Calculated properties

When Ge5 Sn1 in P-4m2 is calculated with DFT (PBEsol), the atomic volume is 24.7 A^3/atom. We ran PET-MAD-S 1.6 (machine-learned potential) on LiYRhSb in F-43m and found that its longitudinal sound velocity vl (polycrystalline) is 4.471 km/s, its aggregate shear-wave velocity VS is 2.265 km/s and its Debye temperature (elastic) is 286.9 K. We ran HSE06 hybrid DFT on Cu2 In1 in Cmcm (at 8 GPa) and found that its electronic DOS in a window of about ±0.2 eV centered on the Fermi energy is 0.180 states/eV per atom. We ran HISS on Hf1 In3 Li2 in P4/mmm and found that its electronic DOS in a window of about ±0.4 eV centered on the Fermi energy is 0.307 states/eV per atom. When La1 N1 Sc2 Se2 in P-3m1 is calculated with r2SCAN meta-GGA, the electronic DOS in a window of about ±0.2 eV centered on the Fermi energy is 0.404 states/eV per atom. We ran GW (G0W0 from r²SCAN) on Ga2O3 (gallium sesquioxide) in Pbcn and found that its computed direct gap Eg,dir is 4.832 eV. Experiment gives Ga2O3 (β, C2/m) a smallest direct gap of 4.9 eV (ARPES). When Mg1 N1 Y3 in Pm-3m ((001) in-plane biaxial strain of +3%) is calculated with r2SCAN meta-GGA, the elastic strain energy is 15.70 meV atom⁻¹ and the mean biaxial stress (tension positive) is 3.377 GPa. We ran EAM (force field) on Ta4Pd in Fmmm (remark: doubtful: it relaxed to a cell whose proportions differ from the given one's by over 8%) and found that its GH is 55.37 GPa, its Young's modulus E in the Hill approximation is 150.6 GPa, its isotropic Poisson ratio (VRH) is 0.360, its longitudinal sound velocity vl (polycrystalline) is 4.031 km/s, its aggregate shear-wave velocity VS is 1.886 km/s and its Debye temperature (elastic) is 242.5 K. We ran optB88-vdW on Mo1 S4 Sn1 in Pm (remark: without LO-TO splitting) and found that its highest optical phonon frequency at Γ is 362 cm-1. When P2Se3 in P-3m1 is calculated with rev-vdW-DF2, the atomic volume is 21.7 A^3/atom. We ran HSE06+D3(BJ) on S1 Se1 Zr1 in P63mc and found that its atomic volume is 22.9 A^3/atom. When Ag1 Al2 Cu1 Se4 in I-4 is calculated with PET-OMAD-S (machine-learned potential), the atomic volume is 22.6 A^3/atom. We ran DFT (PBEsol) on Mg6S2Te3Se in P1 and found that its atomic volume is 28.1 A^3/atom. When HgGaAlTe2Se2 in C2 is calculated with r2SCAN meta-GGA, the formation energy from the elements is -0.56 eV/atom. When Re3 Se4 Te2 in P-3m1 is calculated with r²SCAN+rVV10, the theoretical density is 9.198 g cm⁻³, the average distance from each atom to its closest neighbor is 2.565 Å, the lattice parameter a is 3.566 Å, the c-axis lattice parameter is 18.52 Å and the Re-site bond length averaged over the 6 nearest neighbours is 2.588 Å. When ordered Cd0.25Hg0.25Zn0.5Se in Cm (+1% uniaxial deformation along [100]) is calculated with r2SCAN meta-GGA, the elastic strain energy is 0.463 meV atom⁻¹ and the uniaxial tensile stress (negative in compression) is 0.572 GPa. We ran SG4 on Mg2ScSn in P4/mmm and found that its lowest optical phonon frequency at Γ (imaginary shown as negative) is 143.8 cm-1. We ran HSE06 hybrid DFT on TaNb3Pd4 in I4/mmm and found that its formation energy from the elements is -0.37 eV/atom. When Pt3 Ti2 in C2/m is calculated with HSE06 hybrid DFT, the formation energy from the elements is -1.04 eV/atom. We ran DFT (PBEsol) on Ga3NSbAs in Cc and found that its atomic volume is 19.8 A^3/atom. When ordered ZnS0.5Se0.5 in R3m is calculated with HSE06 hybrid DFT, the computed bandgap energy is 2.63 eV. We ran PET-OMat-S (machine-learned potential) on Lu1 Ni4 Sn1 in Cmmm and found that its atomic volume is 14.9 A^3/atom. In the lab, Lu1 Ni4 Sn1 (F-43m) shows a volume of 14.18 Å³/atom (diffraction). We ran r2SCAN meta-GGA on Ba1 F6 Pb2 in Immm (at 10 GPa) and found that its static k value is 13.5. We ran WC on Bi1 Ca1 I6 K1 in P312 and found that its atomic volume is 45.6 A^3/atom. When Mo2 S5 Se1 V1 in P3m1 (constrained to the WMo2S5Se lattice) is calculated with r²SCAN+D3(BJ), the average distance from each atom to its closest neighbor is 2.400 Å and the V-site bond length averaged over the 6 nearest neighbours is 2.359 Å. When Al4PAs2Sb in I-42m (+3% uniaxial strain along [100]) is calculated with HSE06 hybrid DFT, the computed direct gap Eg,dir is 1.717 eV, the elastic strain energy is 5.289 meV atom⁻¹ and the uniaxial tensile stress (negative in compression) is 2.500 GPa. We ran MACE-MPA-0 (machine-learned potential) on Ag1 Cu5 in F-43m and found that its atomic volume is 13.4 A^3/atom. We ran WC on Ni1 Rh2 Zn3 in P4/mmm (constrained to the NiAu2Zn3 lattice) and found that its electronic DOS in a window of about ±0.2 eV centered on the Fermi energy is 0.609 states/eV per atom. We ran HISS on Br1 Ca1 Cs1 I3 Tl1 in Imm2 and found that its computed bandgap energy is 4.52 eV. When Ge1 Hf1 Ir1 in P-6m2 is calculated with HSE06 hybrid DFT, the lowest optical phonon frequency at Γ (imaginary shown as negative) is 104.9 cm-1. When ordered Hf0.5Zr0.5GeO4 in I-4m2 ((100) in-plane biaxial strain of -3%) is calculated with r²SCAN+D3(BJ), the average high-frequency dielectric constant is 4.024 and the long-wavelength index of refraction (isotropic average) is 2.006. We ran DSH on Ca2 In4 O7 S1 in R3m and found that its computed bandgap energy is 3.63 eV.